Within HSE06 hybrid DFT, the (11-20) surface of KCaCO3F [P-6m2] (12.9 Å film) is found to have a CBM depth below vacuum of 1.5 eV.
The (111) face of Ag (silver) (7.2-Å-thick slab) was studied in DFT (PBE), where its γ<sub>surf</sub> equals 0.8 J m-2. As measured, Ag (Fm-3m) has a mean surface energy of 1.14 J/m².
A neutral Sc interstitial in scandium indium gallium oxide ScInGa<sub>2</sub>O<sub>6</sub> [No. 164] (30 atoms/cell) was studied in r2SCAN meta-GGA (remark: doubtful), where its net spin magnetisation per cell equals 0.255 μ_B and its largest local magnetic moment (spin contribution) equals 0.038 μ_B.
The (11-20) face of indium aluminum nitride In<sub>3</sub>AlN<sub>4</sub> [No. 156] (3.4-Å-thick slab) was studied in DFT (PBEsol), where its mean nearest-neighbor separation equals 1.952 Å, its z<sub>max</sub> − z<sub>min</sub> of the slab's atomic positions equals 1.994 Å and its shortest interatomic distance d<sub>min</sub> equals 1.789 Å.
Within DFT (PBEsol), the (100) face of Ag<sub>2</sub>S (silver sulfide) [No. 63] (7.0-Å-thick slab) is found to have a γ<sub>surf</sub> of 0.5 J m-2.
Within DFT (PBEsol), the (11-20) face of magnesium zinc oxide MgZn<sub>3</sub>O<sub>4</sub> [No. 156] (6.5-Å-thick slab) is found to have a calculated bandgap of 1.8 eV. In the lab, MgZn3O4 (alloy, P63mc) shows a band gap of 3.83 eV (film, optical absorption).
brannerite-type cadmium metavanadate [No. 12] was studied in DFT (PBE), where its calculated bandgap equals 2.2 eV.
The (11-20) face of tantalum tungsten carbide TaWC [No. 156] (7.7-Å-thick slab) was studied in r2SCAN+rVV10, where its γ<sub>surf</sub> equals 4.0 J m-2.
Within r2SCAN meta-GGA, La2TaSbO8 [Cm] is found to have a cell volume per atom of 14 Å³ per atom.
GeSc<sub>2</sub>Se<sub>2</sub>S<sub>2</sub> [No. 44] was studied in DFT (PBE), where its excess enthalpy over a mechanical mixture of I-4m2 GeSc<sub>2</sub>Se<sub>4</sub> and I-4m2 GeSc<sub>2</sub>S<sub>4</sub> equals 11.69 meV/atom.
Within PBE+D3(BJ), a neutral Li interstitial in LiInO<sub>2</sub> (lithium indium oxide) [No. 129] ((001) biaxial strain ε = +1.5% (indexed on the ordered crystal's axes), 32 atoms per cell) is found to have a calculated width of the largest electronic gap close to E<sub>F</sub> of 1.253 eV and a calculated E<sub>gap</sub> (HOMO-LUMO) of 0.000 eV. In experiments on LiInO2 (I41/amd), the optical gap is 4.0 eV (from a Tauc plot, at an unstated temperature, by diffuse reflectance, on a powder).
silicon-III(110) surface (film thickness: 4.7 Å, termination: H) was studied in r2SCAN meta-GGA, where its CBM depth below vacuum equals 2.8 eV.